Calculated properties

DFT-PBEsol run on GaP(0001) surface in R-3m, rhombohedral, film thickness 12.7 Å finished: computed band gap = 0.0 eV; vs measured: bulk GaP (F-43m): band gap 2.26 eV (300 K)
DFT-HSE06 run on ScAgGa(10-10) surface in P-62m, hexagonal, film thickness 6.4 Å finished: computed band gap = 0.0 eV